DFT results

1. Nb11V (space group Cmmm): r2SCAN mean atomic volume 17.7 Å3/atom
2. TiPt2Se3Te3 (space group P31m), +1.2% biaxial strain in the (0001) plane: rev-vdW-DF2 mean atomic volume 24.0 Å3/atom
3. At2GeSc2 (space group R-3m), -1% biaxial strain in the (0001) plane: rev-vdW-DF2 mean atomic volume 29.1 Å3/atom
4. Al2CoCu3Hf2 (space group P3m1), -1.6% uniaxial strain along [11-20]: r2SCAN mean atomic volume 14.6 Å3/atom
5. AgAuCl5FK2 (space group Fmm2): r2SCAN mean atomic volume 25.9 Å3/atom
6. Ba2MnNbO6 (space group Fm-3m), spins alternating (001) planes: r2SCAN mean atomic volume 13.3 Å3/atom
7. Al6Ge5 (space group R-3c): PBEsol mean atomic volume 20.1 Å3/atom
8. hexagonal O3TiZn: MACE-MPA-0 (machine-learned potential) mean atomic volume 10.7 Å3/atom
9. Ge5S4Se6 (space group C2/m): r2SCAN+D3(BJ) mean atomic volume 21.6 Å3/atom
10. Sr3SnTe4 (space group Pmm2), +2% uniaxial strain along [001]: r2SCAN mean atomic volume 37.3 Å3/atom
11. As3B2BiIn2 (space group Fmm2): PET-OMat-S (machine-learned potential) mean atomic volume 22.8 Å3/atom
12. Al4FeIr2 (space group I4/mmm): MACE-MPA-0 (machine-learned potential) mean atomic volume 14.6 Å3/atom
13. TiS (space group P-6m2), at 8 GPa: HSE06 mean atomic volume 13.8 Å3/atom; vs measured: TiS (R-3m) at ambient pressure: volume = 14.86 Å³/atom (diffraction)
14. LaMoN3 (space group P21/m): GAM mean atomic volume 17.3 Å3/atom
15. C2FeSc (space group Amm2), +1.6% biaxial strain in the (001) plane: PBEsol mean atomic volume 10.5 Å3/atom
16. Cd2Mg3O8Zn3 (space group Cm): r2SCAN mean atomic volume 12.9 Å3/atom
17. GaIn2SSe2 (space group P3m1), at 0.5 GPa: SevenNet-l3i5+D3(BJ) (machine-learned potential) mean atomic volume 26.4 Å3/atom
18. HfNbSnTi (space group P4mm), +1.6% biaxial strain in the (001) plane: PET-OMAD-S (machine-learned potential) mean atomic volume 19.4 Å3/atom
19. MoRu3Si2 (space group P4/mmm): LDA mean atomic volume 12.7 Å3/atom
20. Ba4BiBrTe2 (space group I4/mmm): PBEsol mean atomic volume 41.5 Å3/atom
21. AlAsSiS (space group P3m1), -1% biaxial strain in the (0001) plane: PET-OMAD-S+D3(BJ) (machine-learned potential) mean atomic volume 20.4 Å3/atom
22. Co (space group Pm-3n): r2SCAN-L mean atomic volume 10.9 Å3/atom; vs measured: Co (Fm-3m): volume = 11.17 Å³/atom (diffraction)
23. Ru4SbSc3 (space group R-3m): SevenNet-0 (machine-learned potential) mean atomic volume 16.4 Å3/atom
24. TiCu3Al8 (space group C222), at 12 GPa: WC mean atomic volume 14.1 Å3/atom
25. Sn2Te6Ti (space group R-3), R3 order with 67% unlike pairs: r2SCAN+D3(BJ) mean atomic volume 30.6 Å3/atom
26. CaNiSn (space group P4/nmm), -1% uniaxial strain along [001]: PET-OMat-S (machine-learned potential) mean atomic volume 22.6 Å3/atom
27. AsGeZr3 (space group Cmcm): HSE06 mean atomic volume 21.0 Å3/atom
28. Rb4CsH5 (space group R-3m): PBEsol mean atomic volume 26.9 Å3/atom
29. CoNiRh6 (space group I4/mmm): r2SCAN (remark: doubtful) mean atomic volume 13.1 Å3/atom
30. Co3Sr (space group R-3m): r2SCAN mean atomic volume 19.1 Å3/atom
31. wurtzite AsIn (space group P6_3mc), +2% uniaxial strain along [0001]: PBE0 (remark: doubtful: the result may have an error that comes from the set-up or the analysis) mean atomic volume 28.6 Å3/atom; vs measured: unstrained AsIn (F-43m): volume = 27.79 Å³/atom (diffraction)
32. Zr3Pt4Sb2As2 (space group I-42m): r2SCAN mean atomic volume 22.1 Å3/atom